First-principles data

With DFT (PBEsol), we obtain for wolframite-type NiMoO$_{4}$ (+1.6% uniaxial strain along [010]) a largest spin moment on one atom of 1.463 μB, an energy relative to the unstrained cell of 1.303 meV/atom and a uniaxial stress, positive in tension of 2.697 GPa. Measurements on unstrained NiMoO4 (C2/m) find an ordered moment of 1.62 μB (for Ni, 1.5 K, neutron powder diffraction).
Calculations on rhombohedral In$_{3}$AlP$_{4}$ [R$\bar{3}$m] (at 6 GPa) with r2SCAN meta-GGA yield a lattice constant a of 3.733 Å, a lattice constant c of 36.67 Å, a density of 5.575 g/cm³, a mean distance to the nearest neighbour of 2.617 Å and a mean distance from the Al site to its 6 nearest neighbours of 2.523 Å.
Calculations on MnPd5 [Amm2] with DFT (PBEsol) yield a volume of 14.5 Å³ per atom.
With rev-vdW-DF2, we obtain for monoclinic Hf$_{2}$MoSe$_{6}$ [C2/m] a formation energy of -0.97 eV per atom.
With TM, we obtain for tetragonal NbTe$_{4}$ [P4/mcc] (+1.5% uniaxial strain along [001]) a volume of 28.9 Å³ per atom. In the lab, unstrained NbTe4 (P4/mcc) shows a volume of 27.67 Å³/atom (diffraction).
With HSE06 hybrid DFT, we obtain for monoclinic RbGdSeS [P2/m] a volume of 29.9 Å³ per atom.
With HSE06 hybrid DFT, we obtain for trigonal RbAgSiBr$_{6}$ [P312] (remark: doubtful) a hole mass (harmonic mean over directions) of 3.715 m_e.
Calculations on monoclinic Ag$_{2}$AuSb$_{4}$ [C2/m] (-1% biaxial strain in the (001) plane) with HISS yield a calculated band gap of 0.00 eV.
With WC, we obtain for tetragonal K$_{2}$LiScBr$_{6}$ [I4/m] a volume of 28.8 Å³ per atom.
With r²SCAN+D3(BJ), we obtain for monoclinic As$_{2}$SSe$_{2}$ [C2/m] (at 0.5 GPa) a mean electron effective mass of 0.16 electron masses.
Calculations on cubic Hf$_{3}$Pt [Pm$\bar{3}$n] with HSE06 hybrid DFT yield a volume of 19.6 Å³ per atom.
With DFT-LDA, we obtain for monoclinic Te$_{2}$O$_{2}$SeS [Pm] (+2% biaxial strain in the (001) plane) a hole mass (harmonic mean over directions) of 0.774 m_e.
With r2SCAN meta-GGA, we obtain for rhombohedral Rb$_{2}$K$_{2}$CdBi$_{2}$ [R$\bar{3}$m] a mean electron effective mass of 0.20 electron masses.
Calculations on orthorhombic SnSe [Pnma] (+0.75% uniaxial strain along [001]) with rev-vdW-DF2 yield a hole mass (harmonic mean over directions) of 0.264 m_e, an energy relative to the unstrained cell of 0.086 meV/atom and a uniaxial stress, positive in tension of 0.162 GPa. When unstrained SnSe (orthorhombic, Pnma) is measured, the hole mass is 0.15 m_e (density-of-states).
Calculations on chloranil (C$_{6}$Cl$_{4}$O$_{2}$) with r²SCAN+D3(BJ) yield a volume of 16.6 Å³ per atom. As measured, it has a volume of 16.71 Å³/atom (123 K, diffraction).
With r2SCAN meta-GGA, we obtain for In4BP5 [R3m] a density of states within about 0.2 eV of the Fermi level of 0.027 states/eV per atom.
With HSE06 hybrid DFT, we obtain for ordered AuTe0.25Se0.25S1.5 [P1, triclinic] a calculated smallest direct gap of 1.891 eV and a median energy of the optical transitions of 4.561 eV.
Calculations on monoclinic CuBi$_{3}$O$_{6}$ [P2/m] with MACE-MPA-0 (machine-learned potential) yield a bulk modulus of 82 GPa.
With HSE06 hybrid DFT, we obtain for monoclinic Ca$_{3}$MgGe$_{6}$ [Pm] a formation energy of -0.22 eV per atom.
Calculations on hexagonal InAl$_{11}$O$_{17}$ [P6$_{3}$/mmc] (+1% biaxial strain in the (10-10) plane) with r²SCAN+rVV10 yield a volume of 10.8 Å³ per atom.
With MS2, we obtain for hexagonal Fe$_{2}$Cu$_{3}$Ge [P6$_{3}$/mmc] a density of states within about 0.4 eV of the Fermi level of 0.538 states/eV per atom, a spin polarisation near the Fermi level of -39.53 % and a largest spin moment on one atom of 2.818 μB.
Calculations on HfTi2Te6 [P-31m] (P-31m order with 67% unlike pairs) with BEEF-vdW yield a volume of 29.6 Å³ per atom.
With HISS, we obtain for CsKUBr6 [F-43m] (remark: doubtful) a calculated band gap of 0.00 eV.
Calculations on TiNbMo2O6 [R3] with HSE06 hybrid DFT yield a net magnetic moment of 0.30 μB per atom.
Calculations on ilmenite-type ZnSnO$_{3}$ with B3LYP yield a calculated smallest direct gap of 3.674 eV and a median energy of the optical transitions of 10.90 eV. In the lab, it shows a band gap of 3.7 eV (powder, optical absorption).
With TM, we obtain for tetragonal ZrIr$_{2}$SiGe [I4mm] (remark: doubtful: it includes the strain energy of another functional's geometry) a formation energy of -0.80 eV per atom.
Calculations on monoclinic PtZrSe$_{3}$Te [Pm] (-0.75% uniaxial strain along [001]) with rev-vdW-DF2 yield a volume of 23.8 Å³ per atom.
With DFT (PBEsol), we obtain for rhombohedral HoOF [R$\bar{3}$m] a volume of 12.9 Å³ per atom.
With MVS, we obtain for triclinic Ga$_{2}$AlTe$_{4}$ [P1] a density of states within about 0.4 eV of the Fermi level of 0.198 states/eV per atom.
With DFT (PBEsol), we obtain for tetragonal Co$_{2}$PtNi [P4/mmm] (-2.4% biaxial strain in the (001) plane) a density of states within about 0.2 eV of the Fermi level of 0.983 states/eV per atom, a mean Fermi velocity of 3.458 10⁵ m/s, a spin polarisation near the Fermi level of -59.51 %, a largest spin moment on one atom of 1.741 μB and a mean in-plane stress, positive in tension of -9.591 GPa.
Calculations on C4H11NO2 [P21/c] (at 4.5 GPa) with r²SCAN+D3(BJ) yield a volume of 6.1 Å³ per atom. In experiments on C4H11NO2 (P21/c) at ambient pressure, the volume is 7.95 Å³/atom (200 K, diffraction).
Calculations on fcc Au (-2.4% uniaxial strain along [110]) with WC yield a density of states within about 0.2 eV of the Fermi level of 0.288 states/eV per atom and a mean Fermi velocity of 13.37 10⁵ m/s.